First-principles data

HSE06+SOC predicts that chalcopyrite ZnGeP2 in I-42d has an undoped Seebeck coefficient at 900 K of -10 uV/K. r2SCAN meta-GGA gives BaCl2O6 in Fdd2 a Ba RMS displacement per axis at 298 K of 0.114 Å, a Cl RMS displacement per axis at 298 K of 0.140 Å and an O RMS displacement per axis at 298 K of 0.183 Å. r2SCAN+SOC gives AuPtFe2 in Pmmm a magnetocrystalline anisotropy K of 3.34 MJ/m³, a magnetocrystalline anisotropy (MCA) of 0.60 meV per magnetic atom, a magnetocrystalline anisotropy field μ₀H_A of 6.2 T, a magnetic hardness parameter κ of 1.52 and a theoretical maximum energy product of 363 kJ/m³. G0W0 and the Wannier-Mott model, for the lowest exciton, which may be dark or indirect predicts that skutterudite IrSb3 (on the r2SCAN structure) (remark: with the binding by the Wannier–Mott model) has a computed optical band gap of 0.51 eV. HSE06+SOC predicts that mobile holes (h⁺) in Bi2Sr5Te2S6 in P-3m1 has a peak τ-scaled power factor σS²/τ at 300 K of 1.6 ×10¹⁰ W/(m K² s), a peak τ-scaled power factor σS²/τ at 600 K of 2.7 ×10¹⁰ W/(m K² s) and a peak τ-scaled power factor σS²/τ at 900 K of 3.9 ×10¹⁰ W/(m K² s). r2SCAN meta-GGA gives In3Pt4Ba2Sb in P-4m2 a barium electric field gradient (EFG) asymmetry parameter of 0.46. r2SCAN meta-GGA predicts that InAuPtSr in R3m has a principal component of the electric field gradient at the gold site of 25.6 ×10²¹ V/m², a gold electric field gradient (EFG) asymmetry parameter of 0.00, an Au quadrupolar coupling magnitude of 338 MHz and a frequency of the uppermost Au NQR line of 169 MHz. r2SCAN meta-GGA predicts that recoil-free γ-ray resonance absorption by iridium-193 in Al2IrSc8 in Immm has a QS(Ir) of -4.52 mm/s, a principal component of the electric field gradient at the iridium site of -28.8 ×10²¹ V/m² and an iridium electric field gradient (EFG) asymmetry parameter of 0.33. r2SCAN meta-GGA predicts that Li4Sr3Si2N6 in C2/m has a m*_pol (electron) of 1.9 m₀. HSE06+SOC predicts that n-type carriers in InCa2N in Cmcm has a Seebeck coefficient S at T = 300 K and doping concentration 1e+21 cm⁻³ of 1 uV/K. GW (G0W0 from r2SCAN) gives V3Ca2O8 in C2/m a computed band gap of 1.21 eV. r2SCAN meta-GGA predicts that Zn2MgO3 in Cc has a root mean square displacement (RMSD) of O along the crystallographic a axis at 298 K of 0.082 Å, an rms vibrational amplitude of O in the b direction at 298 K of 0.081 Å and a square root of the c-axis mean-square displacement (MSD) of O at 298 K of 0.082 Å. HSE06 hybrid DFT gives a Fe interstitial in cubic Sc2O3 (remark: further charges may be stable) a zero-phonon line (ZPL) for hole capture at q = +1 of 3.01 eV, a Franck–Condon shift for hole capture at charge +1 of 0.93 eV, a mean phonon energy Eph for capture of a hole by the +1 charge state of 70 meV, a lower-bound Huang-Rhys factor for capture of a hole by the defect with charge +1 of 13.2, a classical barrier height Eb for nonradiative h⁺ capture at q = +1 of 1.17 eV and a photoluminescence peak energy for radiative recombination of a valence-band hole with the defect in charge state +1 of 2.09 eV. r2SCAN+SOC predicts that FeZr2P in Amm2 has a magnetocrystalline anisotropy K of 0.041 MJ/m³ and a magnetocrystalline anisotropy (MCA) of 0.017 meV per magnetic atom. r2SCAN with HSE06 band edges gives Mn replacing Sn in SnZnAg2S4 in I-4 (in the growth that favours it most) (remark: further charges may be stable) a defect formation energy at mid-gap of 0.93 eV. HSE06 hybrid DFT gives InMnCeCl6 in P-31c a computed band gap of 4.00 eV. r2SCAN+SOC predicts that ZnPt3Fe in C2/c has a m_orb(Fe) for M ∥ b of 0.083 Bohr magnetons and an iron orbital moment m_orb for the [1 0 0.53] spin direction of 0.053 Bohr magnetons. r2SCAN with HSE06 band edges predicts that the Ag self-interstitial in Ag4SiO4 in P42/n (in equilibrium with the phases into which the crystal would decompose) has an E_f(q = +1, EF = E_VBM) of 0.59 eV. r2SCAN with HSE06 band edges gives Mo on Nb's site in KNb3O8 in Cmcm (site 8f at 0 0.37 0.06) a (0/-1) CTL below the CBM of 0.07 eV. r2SCAN meta-GGA gives Ga5Sc3O12 in Ia-3d (at 300 K) a frequency at 50% cumulative lattice thermal conductivity of 58 1/cm and a frequency at 90% cumulative lattice thermal conductivity of 190 1/cm. r2SCAN+rVV10 with HSE06 band edges gives Co replacing Pb in rock-salt PbTe (in the growth that favours it most) (remark: further charges may be stable) an E_f(q = 0, EF = E_VBM) of 1.30 eV and an E_f(q = -1, EF = E_VBM) of 2.10 eV. r2SCAN+SOC gives CrRhIr6 in P4/mmm a magnetocrystalline anisotropy K of 0.96 MJ/m³ and a magnetocrystalline anisotropy (MCA) of 0.67 meV per magnetic atom. HSE06 hybrid DFT predicts that a H interstitial in SnSr2 in Pnma (remark: further charges may be stable) has a (+1/-1) CTL above the VBM of 0.04 eV and a (+1/-1) CTL below the CBM of 0.55 eV. r2SCAN shifted to the HSE06 gap gives MgIn2IrO6 in R3 a direct absorption coefficient at 589 nm of 33 per μm. r2SCAN meta-GGA gives Au2CaS2 in I41/amd a principal component of the electric field gradient at the gold site of -46.1 ×10²¹ V/m² and a gold electric field gradient (EFG) asymmetry parameter of 0.36. r2SCAN meta-GGA gives Cr2Se3 in R-3c a Curie point temperature of 346 K, a mean-field ordering temperature of 441 K, a Weiss temperature θW of 441 K, a magnon bandwidth W of 115 meV, a spin-wave stiffness coefficient of 202 meV Å² and an exchange stiffness of 4.9 pJ/m. In experiments on Cr2Se3 (R-3), the Curie-Weiss temperature is -158.6 K (from the magnetic susceptibility, on a polycrystal). In experiments on Cr2Se3 (phase not stated), the Curie temperature is 200 K (monolayer, film, approximate, weak ferromagnetism, MBE-grown, XMCD). r2SCAN+rVV10 gives InNi2Ba2 in C2/m an energy above hull (E_hull) of 106 meV/atom, an E_coh per atom of 3.54 eV per atom, a DOS(EF) of 0.70 per eV per atom, an unrenormalized Sommerfeld coefficient γ0 of 8.30 mJ/(mol K²) and a theoretical density of 5.32 g/cm3. r2SCAN meta-GGA predicts that recoil-free γ-ray resonance absorption by iridium-193 in InZnIr in Pmmm has a QS(Ir) of -2.33 mm/s, a principal component of the electric field gradient at the iridium site of -15.1 ×10²¹ V/m² and an iridium electric field gradient (EFG) asymmetry parameter of 0.03. r2SCAN meta-GGA gives Ir2NiLa6 in P21/c an Ir quadrupolar coupling magnitude of 502 MHz and a frequency of the uppermost Ir NQR line of 252 MHz. r2SCAN meta-GGA predicts that TiVAu in P4/nmm has a principal component of the electric field gradient at the gold site of -18.0 ×10²¹ V/m², a gold electric field gradient (EFG) asymmetry parameter of 0.00, an Au quadrupolar coupling magnitude of 238 MHz and a frequency of the uppermost Au NQR line of 119 MHz. r2SCAN meta-GGA predicts that Ca8AuZn2 in C2/m has a plasma frequency ωp of 1.93 eV, an RMS Fermi velocity of 2.39 ×10⁵ m/s, an interconnect figure of merit ρλ of 34.3 ×10⁻¹⁶ Ω m², a lowest Drude plasma frequency of 1.70 eV, a largest principal value of ωp of 2.13 eV and a ρλ product along the best axis of 29.4 ×10⁻¹⁶ Ω m². r2SCAN with HSE06 band edges gives Si on the Mg site in melilite-type MgBa2Si2O7 (in the growth that favours it most) (remark: further charges may be stable) a defect formation energy at mid-gap of -0.65 eV.